compound; symmetry; case; functional; result; observed
W4Ni3; Fmm2, orthorhombic; manganese substituting for tungsten (site 4 of 4), 6.25% Mn; DFT (PBE); "lattice constant a 3.399 Å; lattice constant b 4.101 Å; lattice constant c 27.78 Å; mean distance from the doped site to its 12 nearest neighbours 2.744 Å; change in volume per atom -1.039 %"; -
tetragonal LaC2; I4/mmm; Ce substituting for La, 1 in 8; DFT (PBE); "lattice constant a 3.929 Å; lattice constant c 6.546 Å; mean distance from the doped site to its 10 nearest neighbours 2.766 Å; change in volume per atom -1.412 %"; -
BaZrO3; I4/mcm, tetragonal; chlorine substituting for oxygen (site 1 of 2), 8.33% Cl; DFT (PBE); "lattice constant a 5.993 Å; lattice constant c 8.940 Å; mean distance from the doped site to its 2 nearest neighbours 2.475 Å; change in volume per atom 5.587 %"; -
TiSnSe4; Imma, orthorhombic; -; DFT (PBEsol); "lattice constant a 7.015 Å; lattice constant b 7.702 Å; lattice constant c 10.74 Å; density 5.521 g/cm³; mean distance to the nearest neighbour 2.584 Å; shortest distance between two atoms 2.547 Å"; -
ordered MoS0.5Te1.5; Pmc21, orthorhombic; -; rev-vdW-DF2; "lattice constant a 3.439 Å; lattice constant b 5.940 Å; lattice constant c 13.94 Å; density 7.076 g/cm³; mean distance to the nearest neighbour 2.571 Å; mean spacing of the layers 6.971 Å"; -
Cs2IrCl6; Fm-3m; -; DFT (PBEsol); "lattice constant a 10.13 Å; density 4.285 g/cm³; mean distance to the nearest neighbour 2.604 Å; shortest distance between two atoms 2.322 Å"; a = 10.212 Å
ordered Hf0.5Zr0.5N; P3m1, trigonal; tantalum substituting for zirconium (site 3 of 4), 25% Ta; DFT (PBE); "lattice constant a 3.142 Å; lattice constant c 21.93 Å; mean distance from the doped site to its 6 nearest neighbours 2.239 Å; change in volume per atom -1.642 %"; -
Ca2AuN; Cmcm, orthorhombic; titanium substituting for calcium (15-fold site), 6.25% Ti; DFT (r2SCAN); "lattice constant a 3.486 Å; lattice constant b 17.90 Å; lattice constant c 4.924 Å; mean distance from the doped site to its 2 nearest neighbours 1.849 Å; change in volume per atom -2.387 %"; -
SiGe3; P-6m2; -; DFT (PBEsol); "lattice constant a 3.966 Å; lattice constant c 13.02 Å"; -
GeSi5C5Sn; R3, rhombohedral; indium substituting for silicon (site 2 of 3), 1 in 10; DFT (r2SCAN); "lattice constant a 5.787 Å; lattice constant c 16.30 Å; mean distance from the doped site to its 3 nearest neighbours 2.160 Å; change in volume per atom 3.798 %"; -
YScAlN3; P3m1, trigonal; -; DFT (PBE); "lattice constant a 3.209 Å; lattice constant c 7.774 Å"; -
Laves phase CsBi2; Fd-3m; Sb substituting for Bi, 1 in 16; DFT (PBE); "lattice constant a 9.802 Å; mean distance from the doped site to its 6 nearest neighbours 3.445 Å; change in volume per atom -0.594 %"; -
chalcopyrite CuGaSe2; I-42d; -; DFT (r2SCAN); "lattice constant a 5.611 Å; lattice constant c 11.10 Å; density 5.537 g/cm³; mean distance to the nearest neighbour 2.415 Å; shortest distance between two atoms 2.409 Å"; a = 5.618 Å, density = 5.56 g/cm³ (chalcopyrite)
AuGa; -; (001)-oriented slab, about 13 Å thick; DFT (PBEsol); "lattice constant a 3.642 Å; lattice constant b 6.077 Å; mean distance to the nearest neighbour 2.604 Å; height between the outermost atoms 11.33 Å"; -
NiAs-type NiBi; P63/mmc, hexagonal; -; DFT (PBE); "lattice constant a 4.183 Å; lattice constant c 5.244 Å; density 11.19 g/cm³; mean distance to the nearest neighbour 2.685 Å; shortest distance between two atoms 2.622 Å"; a = 4.078, c = 5.371 Å (NiAs type)
InGaAlAs3; Pmm2, orthorhombic; -; DFT (LDA); "lattice constant a 4.071 Å; lattice constant b 12.21 Å; lattice constant c 5.751 Å"; -